{"compound": "Ga2B5N6P", "space_group": "R3m", "method": "r2SCAN", "lattice constant a [Å]": 2.848, "lattice constant c [Å]": 49.33, "density [g/cm³]": 4.434, "mean distance to the nearest neighbour [Å]": 1.633}
{"compound": "Sc2RuSn", "space_group": "P4/mmm", "method": "PBEsol", "lattice constant a [Å]": 3.192, "lattice constant c [Å]": 7.543, "density [g/cm³]": 6.693, "mean distance to the nearest neighbour [Å]": 2.842}
{"compound": "Zr3Sc3Ru2Pd4 intermetallic", "space_group": "I4/mmm", "system": "-0.8% biaxial strain in the (110) plane", "method": "r2SCAN", "lattice constant a [Å]": 4.602, "lattice constant c [Å]": 19.94, "density [g/cm³]": 8.152, "mean distance to the nearest neighbour [Å]": 2.821, "shortest distance from Sc to its first shell of neighbours [Å]": 2.808, "longest distance from Sc to its first shell of neighbours [Å]": 3.375}
{"compound": "strontium zinc gallium silicide SrZn2GaSi", "space_group": "I4mm", "method": "r2SCAN", "lattice constant a [Å]": 4.270, "lattice constant c [Å]": 10.67, "density [g/cm³]": 5.398, "mean distance to the nearest neighbour [Å]": 2.669}
{"compound": "RuPd5 intermetallic", "space_group": "P-62m", "system": "+3% uniaxial strain along [11-20]", "method": "r2SCAN", "lattice constant a [Å]": 4.745, "lattice constant c [Å]": 4.470, "density [g/cm³]": 11.83, "mean distance to the nearest neighbour [Å]": 2.693, "shortest distance from Pd to its first shell of neighbours [Å]": 2.660, "longest distance from Pd to its first shell of neighbours [Å]": 2.838}
{"compound": "Ba2SeS", "space_group": "P4/mmm", "method": "HSE06", "lattice constant a [Å]": 4.615, "lattice constant c [Å]": 6.527, "density [g/cm³]": 4.608, "mean distance to the nearest neighbour [Å]": 3.263, "mean distance from S to its 6 nearest neighbours [Å]": 3.263}
{"compound": "CaMg2Au3", "space_group": "P4/mmm", "method": "r2SCAN", "lattice constant a [Å]": 3.381, "lattice constant c [Å]": 10.22, "density [g/cm³]": 9.664, "mean distance to the nearest neighbour [Å]": 2.881}
{"compound": "strontium palladium silicide SrPdSi3", "space_group": "I4mm", "method": "r2SCAN", "lattice constant a [Å]": 4.312, "lattice constant c [Å]": 10.00, "density [g/cm³]": 4.969, "mean distance to the nearest neighbour [Å]": 2.611, "experiment": "a = 4.296 Å (X-ray powder diffraction)"}
{"compound": "hafnium tin oxide HfSnO4", "space_group": "Cmmm", "system": "-4.5% biaxial strain in the (001) plane", "method": "r2SCAN", "lattice constant a [Å]": 6.464, "lattice constant b [Å]": 6.512, "lattice constant c [Å]": 3.309, "density [g/cm³]": 8.612, "mean distance to the nearest neighbour [Å]": 1.997, "shortest distance from Sn to its first shell of neighbours [Å]": 1.987}
{"compound": "BaSrCa2Sb2O", "space_group": "I4mm", "method": "HSE06", "lattice constant a [Å]": 4.837, "lattice constant c [Å]": 17.48, "density [g/cm³]": 4.585, "mean distance to the nearest neighbour [Å]": 2.808}
{"compound": "La4AsTe3", "space_group": "Cmmm", "method": "PBEsol", "lattice constant a [Å]": 9.000, "lattice constant b [Å]": 12.65, "lattice constant c [Å]": 4.443, "density [g/cm³]": 6.653, "mean distance to the nearest neighbour [Å]": 3.094}
{"compound": "calcium gold phosphide CaAuP", "space_group": "Cmcm", "method": "r2SCAN", "lattice constant a [Å]": 4.265, "lattice constant b [Å]": 7.381, "lattice constant c [Å]": 7.927, "density [g/cm³]": 7.133, "mean distance to the nearest neighbour [Å]": 2.693, "mean distance from Ca to its 12 nearest neighbours [Å]": 3.160}
{"compound": "scandium aluminum germanide Sc2Al3Ge", "space_group": "R-3m", "method": "r2SCAN", "lattice constant a [Å]": 5.310, "lattice constant c [Å]": 12.98, "density [g/cm³]": 3.826, "mean distance to the nearest neighbour [Å]": 2.799}
{"compound": "scandium aluminum nitride ScAlN2", "space_group": "P4/mmm", "system": "at 4 GPa", "method": "r2SCAN", "lattice constant a [Å]": 3.033, "lattice constant c [Å]": 4.300, "density [g/cm³]": 4.197, "mean distance to the nearest neighbour [Å]": 2.144, "shortest distance from Sc to its first shell of neighbours [Å]": 2.144, "longest distance from Sc to its first shell of neighbours [Å]": 2.150}
{"compound": "PtNiCuAl3 intermetallic", "space_group": "P3m1", "system": "-2.4% uniaxial strain along [1-100]", "method": "r2SCAN", "lattice constant a [Å]": 4.126, "lattice constant c [Å]": 5.176, "density [g/cm³]": 8.517, "mean distance to the nearest neighbour [Å]": 2.511, "shortest distance from Pt to its first shell of neighbours [Å]": 2.556, "longest distance from Pt to its first shell of neighbours [Å]": 2.612}
{"compound": "Cd4HgSSe4", "space_group": "R3m", "system": "+0.8% biaxial strain in the (0001) plane", "method": "HSE06", "lattice constant a [Å]": 4.347, "lattice constant c [Å]": 52.47, "density [g/cm³]": 5.790, "mean distance to the nearest neighbour [Å]": 2.636, "shortest distance from Cd to its first shell of neighbours [Å]": 2.556, "longest distance from Cd to its first shell of neighbours [Å]": 2.666}
{"compound": "Fr2MoCuI6", "space_group": "Fm-3m", "method": "HSE06", "remark": "not the ground state", "lattice constant a [Å]": 11.58, "density [g/cm³]": 5.849, "mean distance to the nearest neighbour [Å]": 3.099, "shortest distance from Cu to its first shell of neighbours [Å]": 2.954, "longest distance from Cu to its first shell of neighbours [Å]": 2.954}
{"compound": "titanium vanadium carbide Ti2VC", "space_group": "P63/mmc", "method": "r2SCAN", "lattice constant a [Å]": 2.957, "lattice constant c [Å]": 14.03, "density [g/cm³]": 4.961, "mean distance to the nearest neighbour [Å]": 2.287}
{"compound": "magnesium cadmium mercury selenide MgCd2Hg2Se5", "space_group": "I-4m2", "system": "-2.4% uniaxial strain along [110]", "method": "HSE06", "lattice constant a [Å]": 4.302, "lattice constant c [Å]": 30.83, "density [g/cm³]": 6.087, "mean distance to the nearest neighbour [Å]": 2.638, "shortest distance from Se to its first shell of neighbours [Å]": 2.585, "longest distance from Se to its first shell of neighbours [Å]": 2.668}
{"compound": "Zn5Se3STe", "space_group": "Cm", "system": "+1% biaxial strain in the (001) plane", "method": "r2SCAN", "lattice constant a [Å]": 21.16, "lattice constant b [Å]": 4.075, "lattice constant c [Å]": 5.624, "density [g/cm³]": 5.146, "mean distance to the nearest neighbour [Å]": 2.432, "shortest distance from S to its first shell of neighbours [Å]": 2.354}
{"compound": "tetragonal perovskite strontium hafnate", "system": "-0.75% biaxial strain in the (110) plane", "method": "r2SCAN", "lattice constant a [Å]": 5.733, "lattice constant c [Å]": 8.232, "density [g/cm³]": 7.712, "mean distance to the nearest neighbour [Å]": 2.172, "shortest distance from O to its first shell of neighbours [Å]": 2.058, "longest distance from O to its first shell of neighbours [Å]": 2.084, "experiment": "unstrained SrHfO3 (orthorhombic perovskite, Pnma): density 7.6 g/cm³"}
{"compound": "In4AlAs3Sb2", "space_group": "R3m", "system": "+0.75% biaxial strain in the (0001) plane", "method": "r2SCAN", "lattice constant a [Å]": 4.416, "lattice constant c [Å]": 53.75, "density [g/cm³]": 5.237, "mean distance to the nearest neighbour [Å]": 2.661, "shortest distance from As to its first shell of neighbours [Å]": 2.633, "longest distance from As to its first shell of neighbours [Å]": 2.684}
{"compound": "HgAsP", "space_group": "P3m1", "method": "r2SCAN+D3(BJ)", "lattice constant a [Å]": 3.411, "lattice constant c [Å]": 7.437, "density [g/cm³]": 6.792, "mean distance to the nearest neighbour [Å]": 2.711, "mean distance from As to its 3 nearest neighbours [Å]": 2.362}
{"compound": "Pt2Pd3 intermetallic", "space_group": "I4/mmm", "method": "r2SCAN", "lattice constant a [Å]": 2.769, "lattice constant c [Å]": 19.60, "density [g/cm³]": 15.68, "mean distance to the nearest neighbour [Å]": 2.767, "shortest distance from Pd to its first shell of neighbours [Å]": 2.765, "longest distance from Pd to its first shell of neighbours [Å]": 2.773}